Simulation summary

Calculations on ZrNbGe2 (space group Immm) with PW91 (remark: doubtful: it includes the strain energy of another functional's geometry) yield a heat of formation of -0.41 eV per atom.
With GGA-PBEsol, we obtain for LiAuS (space group P6₃/mmc) a lowest optical-branch frequency at the BZ center (negative for an imaginary mode) of -39.98 cm^-1.
With GGA-PBEsol, we obtain for Sc₂InAlN₄ (space group P4/mmm) a directionally averaged hole effective mass (harmonic mean) of 0.282 mₑ, an arithmetic mean of the Voigt and Reuss shear moduli of 139.1 GPa, a Young's modulus (Voigt–Reuss–Hill average) of 338.9 GPa, a C11 of 417.5 GPa and a C12 of 75.02 GPa.
Calculations on CsAuO (space group Cmcm) with PBE+D3 yield a calculated lowest direct bandgap of 1.733 eV.
With r²SCAN, we obtain for LuSc₂N₃ (space group Immm) (under uniaxial strain of +2.4% in the [001] direction) an E_strained − E_unstrained of 7.681 meV per atom and a uniaxial normal stress (compression negative) of 8.770 GPa.
With SevenNet-l3i5 (machine-learned potential), we obtain for Li₃SbO₃ (space group I-43m) a heat of formation of -1.76 eV per atom.
Calculations on strontium hafnate (space group Imma) (under uniaxial strain of -0.5% in the [100] direction) with GGA-PBEsol yield a d_max from Sr to its first coordination shell of 2.613 Å and an average Poisson strain of 0.117 %.
Calculations on RuCo2NiSi8 (space group P4/mmm) with LDA yield a cell volume per atom of 13.0 Å³/atom.
Calculations on Cu₄InGa₃O₈ (space group C2/m) (biaxially strained by +0.8% in the (001) plane) with LDA yield a d_max from Cu to its first coordination shell of 1.825 Å and a strain along the (001) plane normal of -0.862 %.
Calculations on ordered TiS₁.₅Se₀.₅ (space group P3m1) (at the lattice parameters of Hf₂S₃Se) with PBE+D3(BJ) yield an arithmetic mean of the Voigt and Reuss shear moduli of 16.87 GPa, a Young's modulus (Voigt–Reuss–Hill average) of 35.49 GPa, a C11 of 81.85 GPa, a C12 of 6.15 GPa, a C13 of -2.19 GPa and a C33 of 9.01 GPa.
Calculations on tin dioxide (space group P-3m1) with PBE+D3(BJ) (remark: without LO-TO splitting) yield a highest optical phonon frequency at Γ of 487 cm^-1. When SnO2 (rutile, P42/mnm) is measured, the highest zone-centre phonon is 779.5 cm⁻¹ (powder, 80 K, Raman spectroscopy).
With r2SCAN+D3(BJ)-ATM, we obtain for InGa₂As₃ (space group P6₃mc) a calculated bandgap energy of 0.36 eV.
Calculations on HfRhGe (space group P-62m) (under biaxial strain of +2% in the (0001) plane, other dimensions fixed) with SevenNet-0 (machine-learned potential) yield an E_strained − E_unstrained of 15.63 meV per atom and a mean in-plane stress σ_∥ (positive = tensile) of 7.128 GPa.
Calculations on beryllium sulfate (space group I-4) with GGA-PBEsol yield a C33 of 91.96 GPa, a C44 of 33.65 GPa, a Poisson's ratio (Hill) of 0.114, a polycrystalline P-wave velocity of 5.576 km s⁻¹, a S-wave velocity of the polycrystalline material of 3.680 km s⁻¹ and an elastic Debye temperature θ_D of 525.7 K.
With GGA-PBEsol, we obtain for MnFeBr₆ (space group R3) (biaxially strained by +3.6% in the (0001) plane) a net spin moment of 0.12 μ_B/atom.
Calculations on PtAu (space group R-3m) with LDA yield a C13 of 196.3 GPa, a C33 of 330.2 GPa and a C44 of 34.10 GPa.